Simulation summary

Pt2Mn5Re [P4/mmm, #123], (001) biaxial strain, ε = -3% by PBE => D(E) averaged from about 0.2 eV below to about 0.2 eV above E_F 0.713 states/eV per atom, spin polarisation near the Fermi level -7.50 %, largest on-site spin moment 2.978 Bohr magnetons, strain energy per atom 31.54 meV/atom, average in-plane stress (σ_xx + σ_yy)/2 (tensile > 0) -13.75 GPa
Mg6S3Te2Se [P31m, #157], (0001) biaxial strain, ε = +0.5% by vdW-DF-C09 => calculated smallest direct gap 2.001 eV
Mg3Si [P6_3/m, #176] by PET-OMat-S (machine-learned potential) => enthalpy of formation 0.01 eV atom⁻¹
MoWSe4 [P-6m2, #187], (0001) biaxial strain, ε = +3.6% by PBE+D3(BJ) => V/N 21.0 Å³/atom
AlIn3N4 [Pm, #6], +3% biaxial strain in (001), no Poisson relaxation by HSE06@PBE => calculated smallest direct gap 1.101 eV
A-type lutetia [P-3m1, #164], (0001) biaxial strain, ε = -1.5% by PBE+D3 (remark: without LO-TO splitting) => highest-frequency Γ mode without LO–TO splitting 547 1/cm; vs experimental value: unstrained Lu2O3 (Ia-3): highest zone-centre phonon 612 cm⁻¹ (Raman)
α-zirconium [P6_3/mmc, #194], (0001) biaxial strain, ε = -2.4% by PBEsol => D(E) averaged from about 0.2 eV below to about 0.2 eV above E_F 1.058 states/eV per atom, avg. Fermi velocity v_F 3.469 10⁵ m/s, average in-plane stress (σ_xx + σ_yy)/2 (tensile > 0) -3.284 GPa
Ge2SbAlTe5 [P3m1, #156], (0001) biaxial strain, ε = +1% by LDA => strain energy per atom 1.571 meV/atom, average in-plane stress (σ_xx + σ_yy)/2 (tensile > 0) 0.903 GPa
Al4SnCdO8 [F-43m, #216] by PBEsol => calculated electronic band gap 0.98 eV
manganese phosphorus triselenide (MnPSe3), 2D sheet by PBEsol (remark: not the ground state) => largest on-site spin moment 4.243 Bohr magnetons
AlGaO3 [R-3] by HSE06@PBE => calculated smallest direct gap 5.962 eV; vs experimental value: AlGaO3 (alloy, R-3c): band gap 6.45 eV (film, XPS energy-loss onset)
PdAuAg2 [Pmm2], -3% biaxial strain in the (001) plane by PBEsol (remark: doubtful: the k-mesh, or the interpolation on it, may be too coarse) => D(E) averaged from about 0.2 eV below to about 0.2 eV above E_F 0.297 states/eV per atom, avg. Fermi velocity v_F 9.379 10⁵ m/s
Ni2VTeO6 [R3] by PBE+U => V/N 11.1 Å³/atom
hafnium germanate (HfGeO4) [Cmmm, #65] by MS2 => electron effective mass 0.32 m₀
CrBaSTe [Pmm2, #25] by WC => D(E) averaged from about 0.2 eV below to about 0.2 eV above E_F 0.313 states/eV per atom, spin polarisation near the Fermi level 100 %, largest on-site spin moment 3.674 Bohr magnetons
PdPtGeSi [Pm] by r2SCAN+rVV10 => D(E) averaged from about 0.4 eV below to about 0.4 eV above E_F 0.245 states/eV per atom
Mo2NbZr2C5 [I4/mmm, #139] by PET-MAD-S 1.6 (machine-learned potential) => c44 97.67 GPa
TiZrSi4 [F222, #22] by PBEsol => V/N 15.1 Å³/atom
CoMnCl2Br2 [C2/m, #12] by PBE (remark: not the ground state) => calculated electronic band gap 0.00 eV
sodium sulphate-V, +4.5% biaxial strain in (001), no Poisson relaxation by PBEsol => electron effective mass 0.53 m₀
cubic potassium fluorosilicate, (001) biaxial strain, ε = +3% by PBE => V/N 16.3 Å³/atom; vs experimental value: unstrained K2SiF6 (Fm-3m): volume 14.99 Å³/atom (diffraction)
aluminium tantalate (AlTaO4) [I-4m2, #119], (001) biaxial strain, ε = -3% by PBE => static dielectric constant κ 14.0
CdLi2Ge [Fm-3m, #225] by PBE => lowest ω_opt(Γ) (< 0 if imaginary) 108.3 1/cm
Ni2Pt3Co [P2/m, #10] by EAM (force field) => bulk modulus K 220 GPa
Sn2CuAu3 [Immm, #71] by PET-OMAD-S (machine-learned potential) => bulk modulus K 102 GPa
Al2TaNbO8 [I-4] by PBE => hole effective mass (harmonic mean over directions) 1.021 m₀
fluorite-type stannic oxide, under 3 GPa by PET-OMat-S (machine-learned potential) => V/N 11.2 Å³/atom; vs experimental value: SnO2 (P42/mnm) at ambient pressure: volume 11.91 Å³/atom (diffraction)
RuBiSc2O6 [R3, #146] by MACE-MPA-0 (machine-learned potential) => V/N 12.7 Å³/atom
VLi2O3 [Cc, #9], ferromagnetic configuration by PBE => magnetization M 0.17 Bohr magnetons per atom
Zn2CdMgSi2O8 [C2, #5], (010) biaxial strain, ε = -0.5% by r²SCAN => longest Cd–X distance (X = first-shell neighbor) 2.149 Å
Ti3HfN4 [Pm-3m, #221], using the Ti3CrN4 cell parameters by PBE => D(E) averaged from about 0.2 eV below to about 0.2 eV above E_F 0.362 states/eV per atom
Ni3Ti3GeSi2 [P-62m, #189] by PBEsol => D(E) averaged from about 0.2 eV below to about 0.2 eV above E_F 0.617 states/eV per atom